Calculated properties

Crystal & Space group & Case & Method & Remark & Highest Γ-point phonon frequency [cm⁻¹] & experiment \\
\hline
Zn2Hg4STe5 & P3m1 & - & DFT-PBEsol & without LO-TO splitting & 297 & - \\
ZrBa$_{2}$S$_{2}$Te$_{2}$ & I4/mmm, #139 & - & DFT-PBEsol & without LO-TO splitting & 331 & - \\
CuTi$_{2}$Zr & P4/mmm, #123 & - & DFT-PBEsol & without LO-TO splitting & 239 & - \\
fluorite thorium(IV) oxide & - & at 6 GPa & DFT (r2SCAN) & without LO-TO splitting & 470 & ThO2 (Fm-3m) at ambient pressure: highest zone-centre phonon 465.7 cm⁻¹ (Raman) \\
silver aluminium diselenide (AgAlSe$_{2}$) & P6$_{3}$/mmc, #194 & - & r2SCAN+D3(BJ)-ATM & without LO-TO splitting & 398 & - \\
AlRu$_{2}$Sc$_{3}$ & P4/mmm, #123 & - & DFT-PBEsol & without LO-TO splitting & 329 & - \\
ordered Mo$_{0.5}$W$_{0.5}$Si$_{2}$ & Cmmm, #65 & - & hybrid DFT (HSE06) & without LO-TO splitting & 453 & - \\
δ-Pd2Al3 & P-3m1 & - & DFT (r2SCAN) & without LO-TO splitting & 338 & - \\
NaIrTe2 & P63/mmc & - & DFT-PBEsol & without LO-TO splitting & 186 & - \\
InTi$_{4}$SiN$_{2}$ & P$\bar{6}$m2, #187 & - & PET-OMat-S (machine-learned potential) & without LO-TO splitting & 573 & - \\
Y$_{4}$GaInN$_{6}$ & Cm, #8 & - & PET-OMat-S (machine-learned potential) & without LO-TO splitting & 619 & - \\
RhAu$_{2}$Fe & I$\bar{4}$m2, #119 & at 4 GPa & DFT (r2SCAN) & without LO-TO splitting & 193 & - \\
K$_{2}$CsF$_{3}$ & P$\bar{3}$m1, #164 & - & DFT (r2SCAN) & without LO-TO splitting & 276 & - \\
CaLaPt4 & F-43m & - & MACE-MPA-0 (machine-learned potential) & without LO-TO splitting & 195 & - \\
chalcopyrite AgInS2 & I-42d & - & PET-OMAD-S (machine-learned potential) & without LO-TO splitting & 311 & - \\
VMoHf$_{2}$N$_{2}$ & Pm, #6 & - & DFT-PBEsol & without LO-TO splitting & 594 & - \\